TlNdAg2S3 (Pnma): calculated and measured properties

### Volume
| source | value | notes |
|---|---|---|
| DFT (r2SCAN) | 23.83 Å³/atom | calculated |
| lab | 23.43 Å³/atom | 296 K, diffraction |